Calculated properties

ordered InP₀.₅As₀.₃₇₅Sb₀.₁₂₅ in Cm, no. 8 by hybrid DFT (HSE06) => theoretical width of the largest electronic gap close to EF 0.322 eV, theoretical energy gap between occupied and unoccupied states 0.322 eV
Li2HfTeO6 in R3, neutral Hf vacancy, 70-atom cell by hybrid DFT (HSE06) => theoretical width of the largest electronic gap close to EF 2.480 eV, theoretical energy gap between occupied and unoccupied states 0.359 eV, net spin magnetisation per cell 4 μB, largest single-site spin moment (m_max) 0.781 μB; vs measured: undoped Li2HfTeO6 (R3): band gap = 3.98 eV (powder)
BaSr₂AlO₄F in I4/mcm, no. 140, zinc incorporated on the aluminum sublattice (ZnAl), 1 in 4 by hybrid DFT (HSE06) => theoretical width of the largest electronic gap close to EF 5.005 eV, theoretical energy gap between occupied and unoccupied states 0.708 eV, net spin magnetisation per cell 1 μB, largest single-site spin moment (m_max) 0.199 μB
In₃GaAl₂Sb₆ in Pmm2, no. 25, phosphorus incorporated on the antimony sublattice (PSb) (site 3 of 4), 1 in 24 by PBEsol0 => theoretical width of the largest electronic gap close to EF 1.537 eV, theoretical energy gap between occupied and unoccupied states 1.537 eV
SiN₂ in Pa3̄, no. 205, zinc incorporated on the silicon sublattice (ZnSi), 1 in 16 by DFT (PBEsol) (remark: doubtful: the moment doesn't fit the electron count, so bands are partly filled on this k-mesh) => theoretical width of the largest electronic gap close to EF 4.240 eV, theoretical energy gap between occupied and unoccupied states 0.000 eV
Zr₂Sn₃S₁₀ in P3̄m1, no. 164, aluminum incorporated on the tin sublattice (AlSn) (site 2 of 2), 1 in 9 by DFT (r2SCAN) => theoretical width of the largest electronic gap close to EF 0.798 eV, theoretical energy gap between occupied and unoccupied states 0.000 eV
lithium fluoride (LiF) in I4/mmm, no. 139, oxygen incorporated on the fluorine sublattice (OF), under -1.6% of biaxial strain in the (001) plane, 6.25% O by HSE06@PBE => theoretical width of the largest electronic gap close to EF 6.405 eV, theoretical energy gap between occupied and unoccupied states 3.535 eV, net spin magnetisation per cell 1 μB, largest single-site spin moment (m_max) 0.483 μB; vs measured: undoped LiF (Fm-3m): band gap = 13.6 eV (direct)
Sc₃GaAl₂N₆ in P3̄m1, no. 164, neutral aluminum on the gallium site (AlGa), 48-atom cell by hybrid DFT (HSE06) => theoretical width of the largest electronic gap close to EF 2.070 eV, theoretical energy gap between occupied and unoccupied states 2.070 eV